DFT results

| formula | symmetry | case | method | remark | result | experimental value |
|---|---|---|---|---|---|---|
| orthorhombic CTe2 | Pbcn | - | PBEsol0 | - | theoretical band gap Eg 2.03 eV | - |
| monoclinic Ru4NiGe5 | C2/m | - | DFT (PBEsol) | - | mean Ge-site bond distance (CN = 14) 2.763 angstrom | - |
| tetragonal Mg2Pt9Au | P4/mmm | - | DFT (PBEsol) | - | volume 15.1 Å³/atom | - |
| trigonal KZnInCl6 | P312 | - | DFT-LDA | doubtful: it includes the strain energy of another functional's geometry | formation enthalpy -1.50 eV/atom | - |
| CsICl6 | R-3 | - | HSE06 hybrid DFT | - | strong optical absorption onset E_onset at 10 μm⁻¹ 3.329 eV; reflectance at 589 nm 13.35 %; optical constant n at 589 nm 2.151; 589 nm extinction coefficient 0.000; optical constant n at 193 nm 0.295; 193 nm extinction coefficient 1.717 | - |
| monoclinic HgCd4Te5 | Cm | with the lattice vectors of HgZn4Te5 | r2SCAN+rVV10 | - | theoretical band gap Eg 1.09 eV | unstrained HgCd4Te5 (alloy, F-43m): band gap 1.05 eV (300 K, optical transmission) |
| monoclinic Co3PdSe4S4 | C2/m | - | r2SCAN+rVV10 | - | near-Fermi-level density of states (DOS, window half-width ≈ 0.4 eV) 0.523 states/eV per atom | - |
| monoclinic Tl2PbBr4 | C2/m | uniaxially strained by -1.2% along [100] | GLLB-SC | - | orientationally averaged effective hole mass (harmonic average) 0.596 m0 | - |
| cubic Fe7Ni | Fm-3m | - | SevenNet-l3i5 (machine-learned potential) | not the ground state | formation enthalpy 0.01 eV/atom | - |
| tetragonal V5Cr3 | P4/mmm | uniaxially strained by -1% along [110] | r2SCAN meta-GGA | - | near-Fermi-level density of states (DOS, window half-width ≈ 0.2 eV) 1.131 states/eV per atom; strain-induced change in total energy -0.212 meV atom⁻¹; uniaxial stress σ (positive in tension) 0.326 GPa | - |
| ThCr2Si2-type BaPd2As2 | - | under an applied pressure of 3 GPa | DFT (PBEsol) | - | volume 19.9 Å³/atom | - |
| tetragonal Zr2CuAl | P4/mmm | - | RPA@r2SCAN | doubtful: it includes the strain energy of another functional's geometry | formation enthalpy -0.31 eV/atom | - |
| monoclinic Ba2Ag2Zn4GaPb | C2 | uniaxially strained by -2.4% along [010] | r2SCAN meta-GGA | - | volume 23.8 Å³/atom | - |
| monoclinic Be2HgSe3 | Cc | - | PBEsol0 | - | theoretical minimum vertical band gap 3.156 eV | - |
| Hf5N4 | I4/m | -1.2% biaxial strain in the (110) plane | r2SCAN meta-GGA | - | strain-induced change in total energy 5.957 meV atom⁻¹; mean in-plane stress (negative in compression) -6.041 GPa | - |
| Pb2TaO4 | I4/mmm | - | HSE06 hybrid DFT | doubtful: it includes the strain energy of another functional's geometry | formation enthalpy -1.74 eV/atom | - |